When a sheet of Au3Ga3Se4Te2 (on the lattice of In3Ga3Se4Te2) is calculated with r²SCAN (remark: doubtful), the work function is 5.6 eV.
We ran EAM (force field) on intermetallic FePtAl2 in P4/mmm and found that its lowest optical phonon at the zone centre (negative if imaginary) is 108.1 cm⁻¹.
We ran BEEF-vdW on intermetallic Zr2NbRh2 in Immm (lattice parameters set to Zr2NbCo2 values) and found that its density of states within about 0.2 eV of the Fermi level is 0.861 states/eV per atom.
When InSeO3F in P-1 (on the lattice of ScSeO3F) is calculated with HSE, the onset of strong absorption (10 per μm) is 5.530 eV, the reflectance at 589 nm is 9.014 %, the refractive index at 589 nm is 1.858, the extinction coefficient at 589 nm is 0.000, the refractive index at 193 nm is 2.400 and the extinction coefficient at 193 nm is 0.725.
When Li2MgCdSb2 in P-4m2 is calculated with r²SCAN, the theoretical band gap is 1.4 eV.
We ran PET-OMat-S (machine-learned potential) on Zr3NbCN3 in Amm2 and found that its shear modulus (Hill average) is 142.3 GPa, its Young's modulus (Hill average) is 356.6 GPa, its Poisson's ratio (Hill average) is 0.253, its longitudinal speed of sound in a polycrystal is 7.709 km/s, its transverse speed of sound in a polycrystal is 4.432 km/s and its elastic Debye temperature is 639.2 K.
When MnCuS2 in R-3m is calculated with PET-OMat-S (machine-learned potential), the shear modulus (Hill average) is 22.53 GPa, the Young's modulus (Hill average) is 61.09 GPa, the elastic constant C11 is 87.89 GPa, the elastic constant C12 is 24.09 GPa, the elastic constant C13 is 69.96 GPa and the elastic constant C33 is 270.0 GPa.
When yttrium telluride (Y5Te7) in C2/m is calculated with HSE, the density of states within about 0.4 eV of the Fermi level is 0.224 states/eV per atom.
When intermetallic Ni2CoAl3 in P4/mmm is calculated with r²SCAN, the density is 6.157 g/cm³, the mean distance to the nearest neighbour is 2.464 Å, the lattice constant a is 2.821 Å, the lattice constant c is 8.721 Å and the mean distance from the Ni site to its 12 nearest neighbours is 2.590 Å.
We ran optB88-vdW on Se (selenium) in Cmme (6 GPa) and found that its density of states within about 0.4 eV of the Fermi level is 0.547 states/eV per atom.
When intermetallic MgZrPdIn in F-43m is calculated with WC, the density of states within about 0.2 eV of the Fermi level is 0.439 states/eV per atom and the mean Fermi velocity is 5.201 10⁵ m/s.
When D023 MnPd3 in I4/mmm ((100) biaxial strain, ε = +1%) is calculated with r²SCAN, the volume is 15 Å³ per atom. When unstrained MnPd3 (I4/mmm) is measured, the volume is 14.83 Å³/atom (diffraction).